Calculated properties

Task: estimate the r²SCAN result for ordered Hf₁.₅Ti₀.₅NbN₃ in C2/m (under uniaxial strain of -1.5% in the [001] direction).
Answer: electronic density of states near the Fermi level (within about 0.4 eV) 0.340 states/eV per atom, E(ε) − E(0) 3.131 meV atom⁻¹ and stress along the uniaxial loading direction (positive for tension) -5.915 GPa

Q: What does PBEsol give for rutile HfO₂ (biaxial ε∥ = -3%, (001) plane)?
A: The calculated direct gap Eg,dir is 3.907 eV.
In experiments on unstrained HfO2 (monoclinic, P21/c), the smallest direct gap is 5.61 eV (powder, 300 K, diffuse reflectance).